Simulation summary

CsBrF6 [No. 166]; DD-PBE0; computed bandgap energy 7.68 eV
NaAlS2 [No. 164]; HSE06; computed bandgap energy 3.72 eV
α-AgSbS2 [No. 15], -1.2% equibiaxial strain in (100); r2SCAN; electron effective mass 0.58 m_e
HfZr5C6 [P6/mmm]; SevenNet-0 (machine-learned potential); E_f -0.01 eV/atom
Fe2Si [No. 164], uniaxial ε_[0001] = +1.6%, ε⊥ = 0; PBEsol; strain energy per atom 3.679 meV/atom; uniaxial normal stress (compression negative) 6.954 GPa
C5H4N2Se2 [P21/m], -1% biaxial strain in the (010) plane; vdW-DF3-opt2; cell volume per atom 11.4 Å³/atom
WO2 [No. 225]; WC; cell volume per atom 9.8 Å³/atom; vs lab value: WO2 (P21/c): volume 11.09 Å³/atom (diffraction)
ordered Co2Ge0.5Si0.5 [No. 123], fixed Pt4GeSi cell; PBEsol+DMFT; largest long-lived d-shell local moment in the paramagnetic state 0.811 μ_B; maximum instantaneous local moment of a d shell 1.603 μ_B; effective mass enhancement 2.658